cubic Laves phase HfV$_{2}$ by HSE06 -> calculated band gap 0.00 eV; vs experiment: band gap = 0 eV (C15 Laves (MgCu2 type), a metal, no gap)
tetragonal Fe$_{6}$SnGe (iron tin germanide) [P4/mmm, No. 123] by PBEsol -> N(E) within ~0.2 eV of E$_{F}$ 0.835 states/eV per atom, spin polarisation near the Fermi level -65.59 %, polycrystalline shear modulus in the Voigt-Reuss-Hill approximation 66.13 GPa, Hill Young's modulus E$_{H}$ 178.2 GPa, elastic tensor component C$_{11}$ 244.9 GPa, elastic tensor component C$_{12}$ 161.6 GPa
orthorhombic InAlB$_{2}$P$_{4}$ [Pmm2, No. 25], P = 10 GPa by PET-OMat-S (machine-learned potential) (remark: without LO-TO splitting) -> ω$_{max}$(Γ) 690 cm⁻¹
rhombohedral Pb$_{4}$HgSSe$_{4}$ [R3m, No. 160] by TASK -> electron effective mass 0.18 m0
monoclinic Mg$_{3}$Zn$_{3}$S$_{2}$Te$_{3}$Se [Cm, No. 8], under uniaxial strain of +2% in the [010] direction by N12-SX -> calculated band gap 2.66 eV
ZrNbAs [I4/mmm] by PBEsol -> N(E) within ~0.2 eV of E$_{F}$ 0.539 states/eV per atom, polycrystalline shear modulus in the Voigt-Reuss-Hill approximation 59.73 GPa, Hill Young's modulus E$_{H}$ 159.7 GPa, elastic tensor component C$_{11}$ 197.1 GPa, elastic tensor component C$_{12}$ 169.4 GPa, elastic tensor component C$_{13}$ 105.8 GPa
LaTi2Zn4 [I4/mmm] by PET-OMat-S (machine-learned potential) -> E$_{f}$ -0.26 eV/atom
orthorhombic Au$_{2}$MnZrSe$_{4}$ (gold manganese zirconium selenide) [Fmm2, No. 42] by HSE06 (remark: doubtful) -> electron effective mass 0.32 m0
tetragonal RuPtAl$_{2}$ intermetallic [P4/mmm, No. 123] by r²SCAN -> unit-cell parameter a 4.176 Å, lattice parameter c 3.121 Å, ρ 10.68 g cm⁻³, average nearest-neighbour interatomic distance 2.607 Å
orthorhombic Ru$_{5}$Rh$_{3}$ intermetallic [Amm2, No. 38] by PBEsol -> elastic Debye temperature θ$_{D}$ 513.0 K
monoclinic VGe$_{2}$I$_{6}$ [C2/m, No. 12] by r²SCAN+rVV10 -> lowest ω$_{opt}$(Γ) (< 0 if imaginary) 34.95 cm⁻¹
CdHgSTe [Cm] by r²SCAN -> E$_{f}$ -0.41 eV/atom
fluorite-type PtAl2 [Fm-3m] by mBEEF -> cell volume per atom 16.9 Å³/atom; vs experiment: volume = 17.20 Å³/atom (diffraction)
orthorhombic SrSi$_{2}$ (strontium silicide) [Pnma, No. 62] by PBEsol -> cell volume per atom 24.5 Å³/atom; vs experiment: SrSi2 (P4332): volume = 23.04 Å³/atom (diffraction)
tetragonal AgIn$_{4}$AlTe$_{8}$ (silver indium aluminum telluride) [P$\bar{4}$2m, No. 111] by PET-OMAD-S (machine-learned potential) -> cell volume per atom 33.5 Å³/atom
cubic Li$_{2}$CdIn intermetallic [F$\bar{4}$3m, No. 216] by r²SCAN -> electrical resistivity at 300 K 8.2 μΩ·cm
cubic MnCu$_{2}$Sb (manganese copper antimonide) [Fm$\bar{3}$m, No. 225] by r²SCAN (remark: without LO-TO splitting) -> ω$_{max}$(Γ) 150 cm⁻¹
rock-salt TiN [Fm-3m], +2% biaxial strain in the (111) plane by HSE06 -> lowest ω$_{opt}$(Γ) (< 0 if imaginary) 513.4 cm⁻¹
tetragonal Ru$_{3}$AgCu$_{2}$ intermetallic [P4/mmm, No. 123] by PBEsol -> bulk elastic modulus 226 GPa
Sr2GeO4 [Fddd] by HSE06 -> cell volume per atom 16.1 Å³/atom
Ba2Al2Se5 [P-3m1] by SevenNet-l3i5+D3(BJ) (machine-learned potential) -> cell volume per atom 29.9 Å³/atom
TaF2Cl2 [P2/c], at 4.5 GPa by r²SCAN+rVV10 -> N(E) within ~0.2 eV of E$_{F}$ 0.349 states/eV per atom
tetragonal CaLu$_{2}$AlO (calcium lutetium aluminum oxide) [P4/mmm, No. 123] by SevenNet-0 (machine-learned potential) -> polycrystalline shear modulus in the Voigt-Reuss-Hill approximation 42.85 GPa, Hill Young's modulus E$_{H}$ 110.4 GPa, elastic tensor component C$_{11}$ 158.5 GPa, elastic tensor component C$_{12}$ 80.99 GPa, elastic tensor component C$_{13}$ 41.87 GPa, elastic tensor component C$_{33}$ 142.1 GPa
orthorhombic RbCsNa$_{2}$SeS [Imm2, No. 44] by HSE06 -> bulk elastic modulus 21 GPa